DFT results

[r²SCAN+rVV10] lead yttrium telluride PbY₅Te₄ [I4/m, #87]: V/N = 29.4 Å3/atom
[r²SCAN+rVV10] FeSi2 [Cmce]: V/N = 12.2 Å3/atom; vs measured: volume 12.54 Å³/atom (diffraction)
[r²SCAN] intermetallic PmPd₂Au₄ [I4/mmm, #139]: V/N = 18.7 Å3/atom
[r²SCAN] vanadium rhenium carbide V₂ReC [P6₃/mmc, #194]: V/N = 11.6 Å3/atom
[PBEsol] RuPt8Ga7Sn8 [F-43m]: V/N = 19.7 Å3/atom
[r²SCAN] lanthanum nickel silicide La₁₆NiSi₁₁ [P4̄, #81]: V/N = 28.8 Å3/atom
[r²SCAN+rVV10] potassium dysprosium copper sulfide K₂Dy₄Cu₄S₉ [C2/m, #12]: V/N = 20.8 Å3/atom; vs measured: volume 21.20 Å³/atom (diffraction)
[r²SCAN] intermetallic Ag₃Au₂Sn [Fddd, #70]: V/N = 18.3 Å3/atom
[r²SCAN] bismuth indium telluride BiInTe₂ [R3̄m, #166]: V/N = 33.7 Å3/atom
[r²SCAN+rVV10] intermetallic CaPtCu [Pnma, #62]: V/N = 18.5 Å3/atom
[r²SCAN+rVV10] In₃AsTe₃ [Cm, #8]: V/N = 33.5 Å3/atom
[r²SCAN] yttrium telluride Y₅Te₇ [C2/m, #12]: V/N = 34.1 Å3/atom
[r²SCAN] samarium magnesium sulfide Sm₂MgS₄ [Fd3̄m, #227]: V/N = 26.0 Å3/atom
[r²SCAN+rVV10] copper gallium aluminum telluride Cu₂GaAlTe₄ [I4̄, #82]: V/N = 27.0 Å3/atom
[r²SCAN] intermetallic Ti₃Pd₄Zn₄ [Immm, #71]: V/N = 14.8 Å3/atom
[vdW-DF3-opt2] monoclinic NbTe₂: V/N = 26.0 Å3/atom; vs measured: volume 26.20 Å³/atom (diffraction)
[r²SCAN] RbTaB2O6 [Pmn21]: V/N = 14.0 Å3/atom
[r²SCAN] uranium zirconium nitride UZr₄N₅ [I4/m, #87]: V/N = 12.5 Å3/atom
[r²SCAN+rVV10] potassium copper niobium selenide K₂CuNbSe₄ [Fddd, #70]: V/N = 28.4 Å3/atom
[r²SCANh] calcium tin tantalum oxide Ca₇SnTa₁₂O₃₈ [P1, #1], non-spin-polarized: V/N = 13.8 Å3/atom
[r²SCAN] yttrium aluminum sulfide Y₂AlS [Cmcm, #63]: V/N = 23.1 Å3/atom
[r²SCAN] V₃Si₂O₈ [P2₁/c, #14]: V/N = 10.9 Å3/atom
[r²SCAN] YWN2 [P63/mmc]: V/N = 11.6 Å3/atom
[r²SCANh] calcium titanium ruthenium nitride Ca₃₂Ti₇RuN₃₂ [P1, #1]: V/N = 15.6 Å3/atom